Simulation summary

Calculations on PbGe3Sn2S2Se4 (space group Amm2) with r2SCAN yield a volume of 25.1 Å³/atom.

Calculations on 211 MAX phase AlCV2 ((10-10)-plane biaxial strain: -1%) with HISS yield a volume of 11.2 Å³/atom.

With HSE03, we obtain for Sc4PSe3 (space group Pm-3m) (-2% biaxial strain in the (111) plane) a volume of 19.3 Å³/atom.

Calculations on tetragonal Cu2GeTe4Zn (space group I-42m) with PBEsol yield a volume of 26.6 Å³/atom.

Calculations on Fe2CrCSn (space group P4/mmm) (-3% uniaxial strain along [001]) with mBEEF yield a volume of 11.9 Å³/atom.

With HSE06, we obtain for cubic AgAuInZn (space group F-43m) a volume of 17.9 Å³/atom.

Calculations on cubic ordered Mg0.75Cd1.25C (space group P-43m) with HSE06 yield a volume of 15.1 Å³/atom.

Calculations on orthorhombic GeMg2O4 (space group Cmc2_1) with MS1 yield a volume of 9.4 Å³/atom. Experiment gives GeMg2O4 (Fd-3m) a volume of 10.01 Å³/atom (diffraction).

With PBEsol, we obtain for tetragonal SeSi2TeZr2 (space group P4mm) ((110)-plane biaxial strain: -2%) a volume of 18.9 Å³/atom.

Calculations on pyrite-type N2Pt (+1.5% axial strain in the [001] direction) with PBEsol yield a volume of 9.3 Å³/atom.

With r2SCAN, we obtain for D03 Fe3Ga a volume of 12.2 Å³/atom. Measurements on Fe3Ga (Pm-3m) find a volume of 12.45 Å³/atom (diffraction).

Calculations on orthorhombic ordered Si0.75Ge0.25O2 (space group Pmmm) with SevenNet-0 (machine-learned potential) yield a volume of 8.5 Å³/atom.